Calculated properties

Within r2SCAN meta-GGA, In6WO12 (R-3, rhombohedral) is found to have a largest principal value of the r2SCAN BTE lattice thermal conductivity tensor at room temperature of 4.06 W/(m·K).
Within r2SCAN meta-GGA, calcite-type AlBO3 (temperature: 300, grain: 20) is found to have a largest principal value of the r2SCAN BTE lattice thermal conductivity tensor at room temperature of 45.18 W/(m·K), a r2SCAN-BTE orientationally averaged lattice thermal conductivity at room temperature in the isotopically pure limit of 44.94 W/(m·K), a 4-phonon to total scattering rate ratio for heat-carrying modes (phonon BTE, r2SCAN, 300 K) of 3.3 %, a phonon MFP at 50% of cumulative κ_L at room temperature from the Boltzmann transport equation with r2SCAN of 36.4 nm, a lattice contribution to the thermal conductivity along a at room temperature (Boltzmann transport, r2SCAN functional) of 45.18 W/(m·K) and a lattice contribution to the thermal conductivity along b at room temperature (Boltzmann transport, r2SCAN meta-GGA) of 45.18 W/(m·K).
ordered Cd0.5Zn0.5As2 (F222, orthorhombic) (temperature: 300) was studied in r2SCAN+rVV10, where its largest principal value of the r2SCAN BTE lattice thermal conductivity tensor at room temperature equals 4.85 W/(m·K), its r2SCAN-BTE orientationally averaged lattice thermal conductivity at room temperature in the isotopically pure limit equals 3.88 W/(m·K), its 4-phonon to total scattering rate ratio for heat-carrying modes (phonon BTE, r2SCAN, 300 K) equals 8.7 %, its phonon MFP at 50% of cumulative κ_L at room temperature from the Boltzmann transport equation with r2SCAN equals 63.2 nm, its lattice contribution to the thermal conductivity along a at room temperature (Boltzmann transport, r2SCAN functional) equals 3.54 W/(m·K) and its lattice contribution to the thermal conductivity along b at room temperature (Boltzmann transport, r2SCAN meta-GGA) equals 3.16 W/(m·K).
ZnBe4S5 (I-4, tetragonal) (temperature: 300) was studied in r2SCAN meta-GGA, where its largest principal value of the r2SCAN BTE lattice thermal conductivity tensor at room temperature equals 29.50 W/(m·K), its r2SCAN-BTE orientationally averaged lattice thermal conductivity at room temperature in the isotopically pure limit equals 30.55 W/(m·K), its 4-phonon to total scattering rate ratio for heat-carrying modes (phonon BTE, r2SCAN, 300 K) equals 3.9 %, its phonon MFP at 50% of cumulative κ_L at room temperature from the Boltzmann transport equation with r2SCAN equals 349.6 nm, its lattice contribution to the thermal conductivity along a at room temperature (Boltzmann transport, r2SCAN functional) equals 29.37 W/(m·K) and its lattice contribution to the thermal conductivity along b at room temperature (Boltzmann transport, r2SCAN meta-GGA) equals 29.37 W/(m·K).
CuGe2O5 (Pnma, orthorhombic) (temperature: 300) was studied in r2SCAN meta-GGA (remark: without scattering by spins), where its largest principal value of the r2SCAN BTE lattice thermal conductivity tensor at room temperature equals 8.51 W/(m·K), its r2SCAN-BTE orientationally averaged lattice thermal conductivity at room temperature in the isotopically pure limit equals 4.67 W/(m·K), its lattice contribution to the thermal conductivity along a at room temperature (Boltzmann transport, r2SCAN functional) equals 1.74 W/(m·K), its lattice contribution to the thermal conductivity along b at room temperature (Boltzmann transport, r2SCAN meta-GGA) equals 8.51 W/(m·K) and its c-axis lattice thermal conductivity at room temperature from the Boltzmann transport equation with r2SCAN equals 3.51 W/(m·K).
Within r2SCAN meta-GGA, YOF (Pbca, orthorhombic) (temperature: 300) is found to have a largest principal value of the r2SCAN BTE lattice thermal conductivity tensor at room temperature of 6.73 W/(m·K), a r2SCAN-BTE orientationally averaged lattice thermal conductivity at room temperature in the isotopically pure limit of 5.62 W/(m·K), a 4-phonon to total scattering rate ratio for heat-carrying modes (phonon BTE, r2SCAN, 300 K) of 5.4 %, a phonon MFP at 50% of cumulative κ_L at room temperature from the Boltzmann transport equation with r2SCAN of 19.8 nm, a lattice contribution to the thermal conductivity along a at room temperature (Boltzmann transport, r2SCAN functional) of 4.10 W/(m·K) and a lattice contribution to the thermal conductivity along b at room temperature (Boltzmann transport, r2SCAN meta-GGA) of 6.00 W/(m·K).
Within r2SCAN meta-GGA, Ti3O3N2 (Cmcm, orthorhombic) is found to have a largest principal value of the r2SCAN BTE lattice thermal conductivity tensor at room temperature of 10.78 W/(m·K) and a lattice heat conductivity over linear thermal expansivity (λ_lat/α) at room temperature with the r2SCAN functional of 1.59 MW/m.
Within r2SCAN+rVV10, ScSiTe3 (R-3, rhombohedral) (temperature: 300) is found to have a largest principal value of the r2SCAN BTE lattice thermal conductivity tensor at room temperature of 6.50 W/(m·K), a r2SCAN-BTE orientationally averaged lattice thermal conductivity at room temperature in the isotopically pure limit of 4.83 W/(m·K), a 4-phonon to total scattering rate ratio for heat-carrying modes (phonon BTE, r2SCAN, 300 K) of 5.7 %, a phonon MFP at 50% of cumulative κ_L at room temperature from the Boltzmann transport equation with r2SCAN of 61.9 nm, a lattice contribution to the thermal conductivity along a at room temperature (Boltzmann transport, r2SCAN functional) of 6.50 W/(m·K) and a lattice contribution to the thermal conductivity along b at room temperature (Boltzmann transport, r2SCAN meta-GGA) of 6.50 W/(m·K).
ordered Zr0.5Ti0.5Ru2Sn (P4/mmm, tetragonal) (temperature: 300) was studied in r2SCAN+rVV10 (remark: without scattering by electrons), where its largest principal value of the r2SCAN BTE lattice thermal conductivity tensor at room temperature equals 19.00 W/(m·K), its r2SCAN-BTE orientationally averaged lattice thermal conductivity at room temperature in the isotopically pure limit equals 22.78 W/(m·K), its lattice contribution to the thermal conductivity along a at room temperature (Boltzmann transport, r2SCAN functional) equals 19.00 W/(m·K), its lattice contribution to the thermal conductivity along b at room temperature (Boltzmann transport, r2SCAN meta-GGA) equals 19.00 W/(m·K) and its c-axis lattice thermal conductivity at room temperature from the Boltzmann transport equation with r2SCAN equals 17.98 W/(m·K).
Tl3AsTe3 (P213, cubic) (temperature: 300) was studied in r2SCAN+rVV10, where its largest principal value of the r2SCAN BTE lattice thermal conductivity tensor at room temperature equals 0.23 W/(m·K), its r2SCAN-BTE orientationally averaged lattice thermal conductivity at room temperature in the isotopically pure limit equals 0.23 W/(m·K), its 4-phonon to total scattering rate ratio for heat-carrying modes (phonon BTE, r2SCAN, 300 K) equals 15.2 %, its phonon MFP at 50% of cumulative κ_L at room temperature from the Boltzmann transport equation with r2SCAN equals 5.5 nm, its lattice contribution to the thermal conductivity along a at room temperature (Boltzmann transport, r2SCAN functional) equals 0.23 W/(m·K) and its lattice contribution to the thermal conductivity along b at room temperature (Boltzmann transport, r2SCAN meta-GGA) equals 0.23 W/(m·K).
ordered Zr0.5Ti0.5RuRhAl (R3m, rhombohedral) (temperature: 300) was studied in r2SCAN meta-GGA (remark: without scattering by electrons), where its largest principal value of the r2SCAN BTE lattice thermal conductivity tensor at room temperature equals 20.49 W/(m·K), its r2SCAN-BTE orientationally averaged lattice thermal conductivity at room temperature in the isotopically pure limit equals 21.90 W/(m·K), its lattice contribution to the thermal conductivity along a at room temperature (Boltzmann transport, r2SCAN functional) equals 20.49 W/(m·K), its lattice contribution to the thermal conductivity along b at room temperature (Boltzmann transport, r2SCAN meta-GGA) equals 20.49 W/(m·K) and its c-axis lattice thermal conductivity at room temperature from the Boltzmann transport equation with r2SCAN equals 20.38 W/(m·K).
Within r2SCAN+rVV10, K2HgZn2GeTe6 (C2/c, monoclinic) (temperature: 300) is found to have a largest principal value of the r2SCAN BTE lattice thermal conductivity tensor at room temperature of 0.31 W/(m·K), a r2SCAN-BTE orientationally averaged lattice thermal conductivity at room temperature in the isotopically pure limit of 0.26 W/(m·K), a 4-phonon to total scattering rate ratio for heat-carrying modes (phonon BTE, r2SCAN, 300 K) of 21.8 %, a phonon MFP at 50% of cumulative κ_L at room temperature from the Boltzmann transport equation with r2SCAN of 3.9 nm, a lattice contribution to the thermal conductivity along a at room temperature (Boltzmann transport, r2SCAN functional) of 0.30 W/(m·K) and a lattice contribution to the thermal conductivity along b at room temperature (Boltzmann transport, r2SCAN meta-GGA) of 0.27 W/(m·K).
ordered Sn0.5Ge0.5Te (R3m, rhombohedral) was studied in r2SCAN+rVV10, where its largest principal value of the r2SCAN BTE lattice thermal conductivity tensor at room temperature equals 1.72 W/(m·K).
Within r2SCAN meta-GGA, Al2SeO6 (P321, trigonal) is found to have a largest principal value of the r2SCAN BTE lattice thermal conductivity tensor at room temperature of 19.28 W/(m·K).
NaBiTe2 (Fd-3m, cubic) (temperature: 300) was studied in r2SCAN+rVV10, where its largest principal value of the r2SCAN BTE lattice thermal conductivity tensor at room temperature equals 1.19 W/(m·K), its r2SCAN-BTE orientationally averaged lattice thermal conductivity at room temperature in the isotopically pure limit equals 1.19 W/(m·K), its 4-phonon to total scattering rate ratio for heat-carrying modes (phonon BTE, r2SCAN, 300 K) equals 12.5 %, its phonon MFP at 50% of cumulative κ_L at room temperature from the Boltzmann transport equation with r2SCAN equals 15.5 nm, its lattice contribution to the thermal conductivity along a at room temperature (Boltzmann transport, r2SCAN functional) equals 1.19 W/(m·K) and its lattice contribution to the thermal conductivity along b at room temperature (Boltzmann transport, r2SCAN meta-GGA) equals 1.19 W/(m·K). As measured, NaBiTe2 (alloy, Fm-3m) has a thermal conductivity of 0.64 W/(m K) (300 K).
ZnGeTeO6 (P321) was studied in r2SCAN meta-GGA, where its largest principal value of the r2SCAN BTE lattice thermal conductivity tensor at room temperature equals 7.72 W/(m·K).
Within r2SCAN meta-GGA, Hf2CoCuSn2 (I-42d) (temperature: 300) is found to have a largest principal value of the r2SCAN BTE lattice thermal conductivity tensor at room temperature of 12.09 W/(m·K), a r2SCAN-BTE orientationally averaged lattice thermal conductivity at room temperature in the isotopically pure limit of 12.24 W/(m·K), a 4-phonon to total scattering rate ratio for heat-carrying modes (phonon BTE, r2SCAN, 300 K) of 2.8 %, a phonon MFP at 50% of cumulative κ_L at room temperature from the Boltzmann transport equation with r2SCAN of 91.0 nm, a lattice contribution to the thermal conductivity along a at room temperature (Boltzmann transport, r2SCAN functional) of 11.95 W/(m·K) and a lattice contribution to the thermal conductivity along b at room temperature (Boltzmann transport, r2SCAN meta-GGA) of 11.95 W/(m·K).
Within r2SCAN meta-GGA, chalcopyrite CdGeAs2 (I-42d, tetragonal) (temperature: 300, grain: 50) is found to have a largest principal value of the r2SCAN BTE lattice thermal conductivity tensor at room temperature of 7.47 W/(m·K), a r2SCAN-BTE orientationally averaged lattice thermal conductivity at room temperature in the isotopically pure limit of 7.42 W/(m·K), a 4-phonon to total scattering rate ratio for heat-carrying modes (phonon BTE, r2SCAN, 300 K) of 12.6 %, a phonon MFP at 50% of cumulative κ_L at room temperature from the Boltzmann transport equation with r2SCAN of 241.1 nm, a lattice contribution to the thermal conductivity along a at room temperature (Boltzmann transport, r2SCAN functional) of 7.27 W/(m·K) and a lattice contribution to the thermal conductivity along b at room temperature (Boltzmann transport, r2SCAN meta-GGA) of 7.27 W/(m·K). In experiments on it, the thermal conductivity is 4.18 W/(m K) (single crystal, in the basal plane).
Within r2SCAN+rVV10, ordered PbAs0.25P0.75 (P-1, triclinic) is found to have a largest principal value of the r2SCAN BTE lattice thermal conductivity tensor at room temperature of 1.64 W/(m·K).
Within r2SCAN meta-GGA, Cd2In3GaGe2N8 (P1) (temperature: 300) is found to have a largest principal value of the r2SCAN BTE lattice thermal conductivity tensor at room temperature of 29.33 W/(m·K), a r2SCAN-BTE orientationally averaged lattice thermal conductivity at room temperature in the isotopically pure limit of 29.09 W/(m·K), a 4-phonon to total scattering rate ratio for heat-carrying modes (phonon BTE, r2SCAN, 300 K) of 4.1 %, a phonon MFP at 50% of cumulative κ_L at room temperature from the Boltzmann transport equation with r2SCAN of 387.5 nm, a lattice contribution to the thermal conductivity along a at room temperature (Boltzmann transport, r2SCAN functional) of 29.26 W/(m·K) and a lattice contribution to the thermal conductivity along b at room temperature (Boltzmann transport, r2SCAN meta-GGA) of 26.43 W/(m·K).
Within r2SCAN+rVV10, Pb2SeS (R-3m) (temperature: 300) is found to have a largest principal value of the r2SCAN BTE lattice thermal conductivity tensor at room temperature of 1.41 W/(m·K), a r2SCAN-BTE orientationally averaged lattice thermal conductivity at room temperature in the isotopically pure limit of 1.37 W/(m·K), a 4-phonon to total scattering rate ratio for heat-carrying modes (phonon BTE, r2SCAN, 300 K) of 19.3 %, a phonon MFP at 50% of cumulative κ_L at room temperature from the Boltzmann transport equation with r2SCAN of 3.6 nm, a lattice contribution to the thermal conductivity along a at room temperature (Boltzmann transport, r2SCAN functional) of 1.34 W/(m·K) and a lattice contribution to the thermal conductivity along b at room temperature (Boltzmann transport, r2SCAN meta-GGA) of 1.34 W/(m·K).
Within r2SCAN meta-GGA, Al2Rh4O9 (P321, trigonal) (temperature: 300) is found to have a largest principal value of the r2SCAN BTE lattice thermal conductivity tensor at room temperature of 20.21 W/(m·K), a r2SCAN-BTE orientationally averaged lattice thermal conductivity at room temperature in the isotopically pure limit of 19.45 W/(m·K), a 4-phonon to total scattering rate ratio for heat-carrying modes (phonon BTE, r2SCAN, 300 K) of 1.7 %, a phonon MFP at 50% of cumulative κ_L at room temperature from the Boltzmann transport equation with r2SCAN of 110.0 nm, a lattice contribution to the thermal conductivity along a at room temperature (Boltzmann transport, r2SCAN functional) of 20.21 W/(m·K) and a lattice contribution to the thermal conductivity along b at room temperature (Boltzmann transport, r2SCAN meta-GGA) of 20.21 W/(m·K).
BiScO4 (Cmmm, orthorhombic) (temperature: 300) was studied in r2SCAN meta-GGA, where its largest principal value of the r2SCAN BTE lattice thermal conductivity tensor at room temperature equals 33.38 W/(m·K), its r2SCAN-BTE orientationally averaged lattice thermal conductivity at room temperature in the isotopically pure limit equals 22.91 W/(m·K), its 4-phonon to total scattering rate ratio for heat-carrying modes (phonon BTE, r2SCAN, 300 K) equals 4.0 %, its phonon MFP at 50% of cumulative κ_L at room temperature from the Boltzmann transport equation with r2SCAN equals 55.4 nm, its lattice contribution to the thermal conductivity along a at room temperature (Boltzmann transport, r2SCAN functional) equals 15.41 W/(m·K) and its lattice contribution to the thermal conductivity along b at room temperature (Boltzmann transport, r2SCAN meta-GGA) equals 19.90 W/(m·K).
α-PbO2-type SnO2 (temperature: 300) was studied in r2SCAN meta-GGA, where its largest principal value of the r2SCAN BTE lattice thermal conductivity tensor at room temperature equals 31.32 W/(m·K), its r2SCAN-BTE orientationally averaged lattice thermal conductivity at room temperature in the isotopically pure limit equals 29.12 W/(m·K), its 4-phonon to total scattering rate ratio for heat-carrying modes (phonon BTE, r2SCAN, 300 K) equals 3.0 %, its phonon MFP at 50% of cumulative κ_L at room temperature from the Boltzmann transport equation with r2SCAN equals 96.3 nm, its lattice contribution to the thermal conductivity along a at room temperature (Boltzmann transport, r2SCAN functional) equals 27.58 W/(m·K) and its lattice contribution to the thermal conductivity along b at room temperature (Boltzmann transport, r2SCAN meta-GGA) equals 25.18 W/(m·K). Experimentally, SnO2 (rutile, P42/mnm) has a thermal conductivity of 55 W/(m K) (in the basal plane).
Cd8SbAsP2I4 (P-4) was studied in r2SCAN+rVV10, where its largest principal value of the r2SCAN BTE lattice thermal conductivity tensor at room temperature equals 0.61 W/(m·K).
AlTi3Si3O12N (R3, rhombohedral) (temperature: 300) was studied in r2SCAN meta-GGA, where its largest principal value of the r2SCAN BTE lattice thermal conductivity tensor at room temperature equals 9.97 W/(m·K), its r2SCAN-BTE orientationally averaged lattice thermal conductivity at room temperature in the isotopically pure limit equals 8.64 W/(m·K), its 4-phonon to total scattering rate ratio for heat-carrying modes (phonon BTE, r2SCAN, 300 K) equals 3.0 %, its phonon MFP at 50% of cumulative κ_L at room temperature from the Boltzmann transport equation with r2SCAN equals 65.8 nm, its lattice contribution to the thermal conductivity along a at room temperature (Boltzmann transport, r2SCAN functional) equals 7.93 W/(m·K) and its lattice contribution to the thermal conductivity along b at room temperature (Boltzmann transport, r2SCAN meta-GGA) equals 7.93 W/(m·K).
CdZnSb2 (P21/c) (temperature: 300) was studied in r2SCAN meta-GGA, where its largest principal value of the r2SCAN BTE lattice thermal conductivity tensor at room temperature equals 1.24 W/(m·K), its r2SCAN-BTE orientationally averaged lattice thermal conductivity at room temperature in the isotopically pure limit equals 1.13 W/(m·K), its 4-phonon to total scattering rate ratio for heat-carrying modes (phonon BTE, r2SCAN, 300 K) equals 16.9 %, its phonon MFP at 50% of cumulative κ_L at room temperature from the Boltzmann transport equation with r2SCAN equals 67.6 nm, its lattice contribution to the thermal conductivity along a at room temperature (Boltzmann transport, r2SCAN functional) equals 1.02 W/(m·K) and its lattice contribution to the thermal conductivity along b at room temperature (Boltzmann transport, r2SCAN meta-GGA) equals 1.13 W/(m·K).
Zn4SbAsI2 (I-42m, tetragonal) (temperature: 300) was studied in r2SCAN+rVV10, where its largest principal value of the r2SCAN BTE lattice thermal conductivity tensor at room temperature equals 2.27 W/(m·K), its r2SCAN-BTE orientationally averaged lattice thermal conductivity at room temperature in the isotopically pure limit equals 1.95 W/(m·K), its 4-phonon to total scattering rate ratio for heat-carrying modes (phonon BTE, r2SCAN, 300 K) equals 20.1 %, its phonon MFP at 50% of cumulative κ_L at room temperature from the Boltzmann transport equation with r2SCAN equals 19.6 nm, its lattice contribution to the thermal conductivity along a at room temperature (Boltzmann transport, r2SCAN functional) equals 2.27 W/(m·K) and its lattice contribution to the thermal conductivity along b at room temperature (Boltzmann transport, r2SCAN meta-GGA) equals 2.27 W/(m·K).
Within r2SCAN+rVV10, Be2GeS4 (I-42m, tetragonal) (temperature: 300) is found to have a largest principal value of the r2SCAN BTE lattice thermal conductivity tensor at room temperature of 29.64 W/(m·K), a r2SCAN-BTE orientationally averaged lattice thermal conductivity at room temperature in the isotopically pure limit of 26.49 W/(m·K), a 4-phonon to total scattering rate ratio for heat-carrying modes (phonon BTE, r2SCAN, 300 K) of 3.4 %, a phonon MFP at 50% of cumulative κ_L at room temperature from the Boltzmann transport equation with r2SCAN of 135.5 nm, a lattice contribution to the thermal conductivity along a at room temperature (Boltzmann transport, r2SCAN functional) of 22.23 W/(m·K) and a lattice contribution to the thermal conductivity along b at room temperature (Boltzmann transport, r2SCAN meta-GGA) of 22.23 W/(m·K).
B8 BaO was studied in r2SCAN meta-GGA, where its largest principal value of the r2SCAN BTE lattice thermal conductivity tensor at room temperature equals 4.99 W/(m·K).
Cu2BeSiSe4 (I-42m, tetragonal) (temperature: 300) was studied in r2SCAN meta-GGA, where its largest principal value of the r2SCAN BTE lattice thermal conductivity tensor at room temperature equals 8.72 W/(m·K), its r2SCAN-BTE orientationally averaged lattice thermal conductivity at room temperature in the isotopically pure limit equals 8.15 W/(m·K), its 4-phonon to total scattering rate ratio for heat-carrying modes (phonon BTE, r2SCAN, 300 K) equals 12.5 %, its phonon MFP at 50% of cumulative κ_L at room temperature from the Boltzmann transport equation with r2SCAN equals 102.4 nm, its lattice contribution to the thermal conductivity along a at room temperature (Boltzmann transport, r2SCAN functional) equals 8.72 W/(m·K) and its lattice contribution to the thermal conductivity along b at room temperature (Boltzmann transport, r2SCAN meta-GGA) equals 8.72 W/(m·K).
InGaN2 (I-42d) (temperature: 300) was studied in r2SCAN+rVV10, where its largest principal value of the r2SCAN BTE lattice thermal conductivity tensor at room temperature equals 65.89 W/(m·K), its r2SCAN-BTE orientationally averaged lattice thermal conductivity at room temperature in the isotopically pure limit equals 67.59 W/(m·K), its 4-phonon to total scattering rate ratio for heat-carrying modes (phonon BTE, r2SCAN, 300 K) equals 4.1 %, its phonon MFP at 50% of cumulative κ_L at room temperature from the Boltzmann transport equation with r2SCAN equals 217.1 nm, its lattice contribution to the thermal conductivity along a at room temperature (Boltzmann transport, r2SCAN functional) equals 65.89 W/(m·K) and its lattice contribution to the thermal conductivity along b at room temperature (Boltzmann transport, r2SCAN meta-GGA) equals 65.89 W/(m·K).